compound	symmetry	case	method	remark	result	measured
Ru$_2$RhCoAl$_4$	R3m, no. 160	-	LDA	doubtful: it includes the strain energy of another functional's geometry	ΔE$_f$ -0.79 eV per atom	-
AuIn$_8$Bi$_2$	C2/m, no. 12	(001) face, 14.5 Å film	PBEsol	-	mean nearest-neighbour distance 2.940 angstrom; film thickness measured between the outermost atomic centers 12.52 angstrom; shortest interatomic distance 2.764 angstrom	-
Ti$_3$VCo$_4$	P4/mmm, no. 123	(110) face, 10.4 Å film	SevenNet-0 (machine-learned potential)	-	surface energy per unit area 1.32 J m⁻²	-
Cs$_2$IrF$_2$Br$_4$	C2/m, no. 12	-	HISS	doubtful	calculated widest DOS gap near the Fermi level E$_F$ 2.664 eV	-
Al$_2$S$_2$ClBr	Cm, no. 8	neutral S vacancy (site 2 of 2), 36-atom cell, from the pure elements	rVV10	-	E$_{form}$ 3.84 eV	-
Zn$_3$S$_2$Se	P3m1, no. 156	substitutional N on the S site (site 1 of 2), 12.5% N	PBEsol	-	calculated widest DOS gap near the Fermi level E$_F$ 1.454 eV; calculated E$_{LUMO}$ − E$_{HOMO}$ 0.000 eV	-
LaBrI2	P21/m	(001) surface, 7.5 Å film	r2SCAN	-	surface energy per unit area 0.05 J m⁻²	-
Ba2CaS3	P-3m1	Na substituting for Ba, 1 in 8	PBEsol	doubtful: the moment doesn't fit the electron count, so bands are partly filled on this k-mesh	net μ$_{spin}$ per cell 0.664 Bohr magnetons; largest on-site spin moment 0.058 Bohr magnetons	-
Fe$_3$Pt$_4$Ni$_2$	C2/m, no. 12	(100) face, 3.9 Å film	MACE-MPA-0 (machine-learned potential)	-	surface energy per unit area 2.10 J m⁻²	-
Y$_2$Ag$_2$Sn	P4/mbm, no. 127	(100) face, 3.8 Å film	PBEsol	-	DOS within ~0.2 eV of E$_F$ 0.865 states/eV per atom	-
SrPtZn	P$\bar{6}$m2, no. 187	-	optB88-vdW	-	DOS within ~0.4 eV of E$_F$ 0.378 states/eV per atom	-
IrRh$_2$Ni$_2$Al$_5$	R3m, no. 160	-	MACE-MPA-0 (machine-learned potential)	-	B$_0$ 194 GPa	-
Li$_3$SbNi$_2$O$_6$	C2/m, no. 12	-	HSE06	-	largest on-site spin moment 1.725 Bohr magnetons	ordered moment 1.62 μB (for Ni, at a low temperature, by neutron diffraction, on a powder)
YB6	Pm-3m	Nb substituting for Y, 1 in 8	PBEsol	-	DOS within ~0.4 eV of E$_F$ 0.138 states/eV per atom	-
In$_6$GaPAs$_6$	Imm2, no. 44	neutral As vacancy (site 6 of 6), 28-atom cell, from the pure elements	r2SCAN	-	E$_{form}$ 2.52 eV	-
Hf$_2$CuGe	P2$_1$/m, no. 11	(010) face, 7.5 Å film	PBEsol	-	surface energy per unit area 2.12 J m⁻²	-